Simulation summary

Crystal & Space group & Case & Method & Remark & Volume per atom [Å³/atom] & measured \\
\hline
tetragonal LiHg2AlSe4 & I-4, #82 & - & TPSSh & - & 26.3 & - \\
monoclinic gold(III) chloride & P2_1/c, #14 & at 0.5 GPa & rev-vdW-DF2 & - & 25.4 & AuCl3 (P21/c) at ambient pressure: volume = 26.81 Å³/atom (diffraction) \\
monoclinic C7H4F2Se & P2_1/m, #11 & at 1 GPa & r2SCAN+D4 & - & 12.4 & - \\
tetragonal Pb2Sn2SSe3 & P4mm, #99 & - & PET-OMAD-S (machine-learned potential) & - & 26.7 & - \\
orthorhombic VW3O8 & Immm, #71 & -1.2% uniaxial strain along [001] & DFT-PBEsol & doubtful: the cell isn't fully relaxed & 10.7 & - \\
monoclinic Cr3Pd7 & C2/m, #12 & spins alternating (010) planes & DFT-PBEsol & - & 14.0 & - \\
orthorhombic La2Cu2AlInGa4 & Pmm2, #25 & +0.75% biaxial strain in the (100) plane & mBEEF & doubtful: the cell isn't fully relaxed & 19.9 & - \\
rhombohedral WSSe & R3m, #160 & - & GFN1-xTB (tight binding) & - & 17.8 & - \\
Ti3Mo2 & R-3m & - & SOGGA11 & - & 16.7 & - \\
rhombohedral ordered Au2Se0.5S0.5 & R-3m, #166 & - & DFT-PBEsol & - & 18.3 & - \\
tetragonal SrGa4Ge3 & P4/mmm, #123 & - & DFT-HSE06 & - & 22.0 & - \\
trigonal Hf4ZrSe5Te5 & P3m1, #156 & - & r2SCAN+rVV10 & - & 28.1 & - \\
In3AlN2As2 & Cm & - & DFT-PBEsol & - & 19.4 & - \\
tetragonal Co2PtPd & P4/mmm, #123 & spins ferromagnetic & DFT-PBEsol & - & 12.8 & - \\
monoclinic Co2Ir3NiAl6 & Pm, #6 & - & DFT-PBEsol & - & 12.5 & - \\
tetragonal Mg2HfIn & P4/mmm, #123 & - & HSEsol & - & 20.6 & - \\
Bi2WO6 & C2/m & -4.5% uniaxial strain along [010] & PET-OMat-S+D3(BJ) (machine-learned potential) & - & 13.9 & unstrained Bi2WO6 (C2/m): volume = 14.40 Å³/atom (diffraction) \\
hexagonal Y2H2BrI3 & P-6m2, #187 & P3m1 order with 15% unlike pairs & rev-vdW-DF2 & - & 25.2 & - \\
orthorhombic AgAuAl & Fmm2, #42 & - & EAM (force field) & - & 17.3 & - \\
orthorhombic CoNi & Pmma, #51 & at 10 GPa & MACE-MPA-0 (machine-learned potential) & - & 10.5 & - \\
Ti3NbSi2 & Cmme & - & DFT-PBEsol & - & 15.3 & - \\
tetragonal Cr5B3 & I4/mcm, #140 & at 12 GPa & DFT-r2SCAN & - & 8.7 & Cr5B3 (I4/mcm) at ambient pressure: volume = 9.18 Å³/atom (diffraction) \\
moganite (silica) & - & -3% uniaxial strain along [100] & non-SCC DFTB (tight binding) & - & 12.2 & unstrained SiO2 (C2/c): volume = 12.67 Å³/atom (298 K, diffraction) \\
orthorhombic Sr3C & Cmme, #67 & at 1.5 GPa & DFT-HSE06 & - & 34.1 & - \\
rhombohedral Ta6Pt7 & R-3m, #166 & - & HISS & - & 16.3 & - \\
tetragonal Ca3In2O6 & I4/mmm, #139 & - & SevenNet-0 (machine-learned potential) & - & 15.0 & - \\
ZrMnNi6 & P4/mmm & - & r2SCAN+rVV10 & - & 11.9 & - \\
D019 Mn3Sn & - & - & HSE03 & - & 18.4 & volume = 15.77 Å³/atom (diffraction) \\
monoclinic Ti12FeCo3 & C2/m, #12 & -3% biaxial strain in the (001) plane & EAM (force field) & - & 15.4 & - \\
triclinic C4H4TlI3N2 & P-1, #2 & - & rVV10 & - & 20.2 & - \\
triclinic C4H8N2O2Se & P-1, #2 & +0.5% biaxial strain in the (010) plane & PET-MAD-S 1.6+D3(BJ) (machine-learned potential) & - & 9.7 & - \\
Ba2ZnAl & Imm2 & - & DFT-r2SCAN & - & 32.7 & - \\